Calculated properties

Y2Co2In (space group P4/mbm, tetragonal)
functional: PET-OMat-S (machine-learned potential)
stiffness matrix element C44: 48.00 GPa
VRH Poisson's ratio: 0.295
longitudinal sound speed in the polycrystalline material: 4.285 km/s
polycrystalline transverse sound velocity: 2.312 km/s
Θ_D (elastic): 283.1 K

Rb2MgI4 (space group I4/mmm, tetragonal)
functional: GGA-PBEsol
stiffness matrix element C44: 2.62 GPa
ω_max(Γ) of the simulation cell: 190.7 cm-1
VRH Poisson's ratio: 0.330
longitudinal sound speed in the polycrystalline material: 2.327 km/s
polycrystalline transverse sound velocity: 1.173 km/s
Θ_D (elastic): 112.2 K

Hf3Cr3AsP2 (space group P-62m)
functional: MACE-MPA-0 (machine-learned potential)
stiffness matrix element C44: 105.1 GPa
ω_max(Γ) of the simulation cell: 309.7 cm-1
energy of mixing ΔE_mix (reference states: HfCrP and HfCrAs, both in space group P-62m): 51.49 meV/atom
VRH Poisson's ratio: 0.311
longitudinal sound speed in the polycrystalline material: 5.137 km/s
polycrystalline transverse sound velocity: 2.692 km/s

Cu7Zn2 (space group P-62m, hexagonal)
functional: MACE-MPA-0 (machine-learned potential)
stiffness matrix element C44: 23.63 GPa
VRH Poisson's ratio: 0.355
longitudinal sound speed in the polycrystalline material: 4.524 km/s
polycrystalline transverse sound velocity: 2.145 km/s
Θ_D (elastic): 309.3 K

ScNiSn (space group F-43m, cubic)
functional: GGA-PBEsol
stiffness matrix element C44: 36.04 GPa
VRH Poisson's ratio: 0.313
longitudinal sound speed in the polycrystalline material: 5.020 km/s
polycrystalline transverse sound velocity: 2.619 km/s
Θ_D (elastic): 327.9 K

TaIr2Ga (space group I4/mmm, tetragonal)
functional: PET-MAD-S 1.6 (machine-learned potential)
stiffness matrix element C44: 93.58 GPa
VRH Poisson's ratio: 0.305
longitudinal sound speed in the polycrystalline material: 4.713 km/s
polycrystalline transverse sound velocity: 2.495 km/s
Θ_D (elastic): 335.6 K

SrAl2Ge2O8 (space group P-3, trigonal)
functional: r²SCAN
stiffness matrix element C44: 31.29 GPa
VRH Poisson's ratio: 0.316
longitudinal sound speed in the polycrystalline material: 6.329 km/s
polycrystalline transverse sound velocity: 3.282 km/s
Θ_D (elastic): 447.0 K

Sr4MgIn3 (space group R-3m, rhombohedral)
functional: PET-MAD-S 1.6 (machine-learned potential)
stiffness matrix element C44: 16.74 GPa
ω_max(Γ) of the simulation cell: 164.5 cm-1
VRH Poisson's ratio: 0.224
longitudinal sound speed in the polycrystalline material: 3.475 km/s
polycrystalline transverse sound velocity: 2.073 km/s
Θ_D (elastic): 210.9 K

SnHgS2 (space group P-3m1, trigonal)
functional: PET-OMAD-S (machine-learned potential)
stiffness matrix element C44: 3.69 GPa
VRH Poisson's ratio: 0.288

AuAg2In (space group I-4m2, tetragonal)
functional: PET-OMat-S (machine-learned potential)
stiffness matrix element C44: 28.61 GPa
VRH Poisson's ratio: 0.424
longitudinal sound speed in the polycrystalline material: 3.001 km/s
polycrystalline transverse sound velocity: 1.091 km/s
Θ_D (elastic): 138.5 K

FeCo2Pt5Ni2 (space group P4/mmm)
functional: EAM (force field)
stiffness matrix element C44: 91.13 GPa
VRH Poisson's ratio: 0.375
longitudinal sound speed in the polycrystalline material: 4.281 km/s
polycrystalline transverse sound velocity: 1.914 km/s
Θ_D (elastic): 275.1 K

InSnBi (space group I4mm, tetragonal)
functional: PET-OMat-S (machine-learned potential)
stiffness matrix element C44: 13.10 GPa
VRH Poisson's ratio: 0.435
longitudinal sound speed in the polycrystalline material: 2.462 km/s
polycrystalline transverse sound velocity: 0.832 km/s
Θ_D (elastic): 91.19 K

Ta3Ru4Al (space group R-3m, rhombohedral)
functional: MACE-MPA-0 (machine-learned potential)
stiffness matrix element C44: 56.32 GPa
VRH Poisson's ratio: 0.385
longitudinal sound speed in the polycrystalline material: 5.043 km/s
polycrystalline transverse sound velocity: 2.183 km/s
Θ_D (elastic): 296.1 K

BeSiP2 (space group I-42d, tetragonal)
functional: MACE-MPA-0+D3(BJ) (machine-learned potential)
stiffness matrix element C44: 79.65 GPa
VRH Poisson's ratio: 0.272
longitudinal sound speed in the polycrystalline material: 8.526 km/s
polycrystalline transverse sound velocity: 4.773 km/s
Θ_D (elastic): 626.5 K

Nb5W4Mo (space group P4/mmm)
functional: PET-OMAD-S (machine-learned potential)
stiffness matrix element C44: 55.95 GPa
VRH Poisson's ratio: 0.368
longitudinal sound speed in the polycrystalline material: 4.763 km/s
polycrystalline transverse sound velocity: 2.177 km/s
Θ_D (elastic): 287.1 K

TiFe2Al5 (space group I4/mmm, tetragonal)
functional: EAM (force field)
stiffness matrix element C44: 41.32 GPa
VRH Poisson's ratio: 0.322
longitudinal sound speed in the polycrystalline material: 5.794 km/s
polycrystalline transverse sound velocity: 2.967 km/s
Θ_D (elastic): 394.6 K

stishovite (silica)
functional: MACE-MPA-0 (machine-learned potential)
stiffness matrix element C44: 226.6 GPa
VRH Poisson's ratio: 0.210
longitudinal sound speed in the polycrystalline material: 11.60 km/s
polycrystalline transverse sound velocity: 7.029 km/s
Θ_D (elastic): 1151 K
measured: C44 = 258 GPa (single crystal, Brillouin scattering), Poisson's ratio = 0.217 (stishovite, 298 K, isotropic aggregate average from single-crystal elastic constants), longitudinal speed of sound = 11.7 km/s (stishovite, 298 K, isotropic average from elastic moduli), transverse speed of sound = 7.36 km/s (stishovite, 298 K, isotropic average from elastic moduli), Debye temperature = 1217 K (stishovite, 298 K, from elastic constants, from room-temperature elastic moduli)

Ho2PdZn (space group P4/mmm, tetragonal)
functional: SevenNet-l3i5 (machine-learned potential)
stiffness matrix element C44: 16.59 GPa
VRH Poisson's ratio: 0.389
longitudinal sound speed in the polycrystalline material: 3.326 km/s
polycrystalline transverse sound velocity: 1.420 km/s
Θ_D (elastic): 170.5 K

Cd5Se4Te (space group I-4)
functional: bond-order (force field)
stiffness matrix element C44: 26.87 GPa
VRH Poisson's ratio: 0.337
longitudinal sound speed in the polycrystalline material: 3.453 km/s
polycrystalline transverse sound velocity: 1.713 km/s
Θ_D (elastic): 186.9 K

GaAl3P3Sb (space group R3m, rhombohedral)
functional: GFN1-xTB (tight binding)
stiffness matrix element C44: 25.73 GPa
VRH Poisson's ratio: 0.315
empirically estimated Vickers hardness: 4.523 GPa

Sc3Ru2NiSn3 (space group P-62m, hexagonal)
functional: PET-OMat-S (machine-learned potential)
stiffness matrix element C44: 64.76 GPa
VRH Poisson's ratio: 0.326
longitudinal sound speed in the polycrystalline material: 4.831 km/s
polycrystalline transverse sound velocity: 2.453 km/s
Θ_D (elastic): 309.7 K

Mg2Ag2In (space group P4/mbm, tetragonal)
functional: PET-OMat-S (machine-learned potential)
stiffness matrix element C44: 32.71 GPa
VRH Poisson's ratio: 0.320
longitudinal sound speed in the polycrystalline material: 3.704 km/s
polycrystalline transverse sound velocity: 1.907 km/s
Θ_D (elastic): 232.6 K

Y5PtTe4 (space group I4/mmm, tetragonal)
functional: PET-OMat-S (machine-learned potential)
stiffness matrix element C44: 19.25 GPa
VRH Poisson's ratio: 0.300
longitudinal sound speed in the polycrystalline material: 3.782 km/s
polycrystalline transverse sound velocity: 2.022 km/s
Θ_D (elastic): 220.2 K

CdCo2F6 (space group P-31m)
functional: MACE-MPA-0 (machine-learned potential)
stiffness matrix element C44: 37.07 GPa
VRH Poisson's ratio: 0.336
longitudinal sound speed in the polycrystalline material: 4.891 km/s
polycrystalline transverse sound velocity: 2.433 km/s
Θ_D (elastic): 341.1 K

Ti5MoZn4 (space group P4/mmm, tetragonal)
functional: SevenNet-l3i5 (machine-learned potential)
stiffness matrix element C44: 50.24 GPa
VRH Poisson's ratio: 0.386
longitudinal sound speed in the polycrystalline material: 4.973 km/s
polycrystalline transverse sound velocity: 2.145 km/s
Θ_D (elastic): 287.9 K

Sr8Ca (space group I4/mmm, tetragonal)
functional: PET-OMat-S (machine-learned potential)
stiffness matrix element C44: 10.69 GPa
VRH Poisson's ratio: 0.295
longitudinal sound speed in the polycrystalline material: 2.752 km/s
polycrystalline transverse sound velocity: 1.483 km/s
Θ_D (elastic): 130.9 K

SnGe14Si (space group P3m1, trigonal)
functional: PET-OMAD-S (machine-learned potential)
stiffness matrix element C44: 32.33 GPa
VRH Poisson's ratio: 0.244
empirically estimated Vickers hardness: 5.601 GPa

Na2PtC6N6 (space group P-31m)
functional: SevenNet-l3i5+D3(BJ) (machine-learned potential)
stiffness matrix element C44: 17.47 GPa
VRH Poisson's ratio: 0.297
longitudinal sound speed in the polycrystalline material: 3.457 km/s
polycrystalline transverse sound velocity: 1.857 km/s
Θ_D (elastic): 243.5 K

CdZnSi2As4 (space group I-4, tetragonal)
functional: r²SCAN
stiffness matrix element C44: 54.61 GPa
VRH Poisson's ratio: 0.262
longitudinal sound speed in the polycrystalline material: 5.112 km/s
polycrystalline transverse sound velocity: 2.902 km/s
Θ_D (elastic): 339.3 K

Ca5Mg4Y (space group P4/mmm, tetragonal)
functional: PET-OMat-S (machine-learned potential)
stiffness matrix element C44: 23.02 GPa
VRH Poisson's ratio: 0.287
longitudinal sound speed in the polycrystalline material: 4.537 km/s
polycrystalline transverse sound velocity: 2.480 km/s
Θ_D (elastic): 258.4 K

Cu4Zn5 (space group I4/mmm)
functional: SevenNet-l3i5 (machine-learned potential)
remark: doubtful: it relaxed to a cell whose proportions differ from the given one's by over 8%
stiffness matrix element C44: 24.76 GPa
VRH Poisson's ratio: 0.418
longitudinal sound speed in the polycrystalline material: 4.179 km/s
polycrystalline transverse sound velocity: 1.570 km/s
Θ_D (elastic): 224.7 K

Zr2Sn (space group I4/mmm, tetragonal)
functional: PET-MAD-S 1.6 (machine-learned potential)
stiffness matrix element C44: 65.33 GPa
VRH Poisson's ratio: 0.391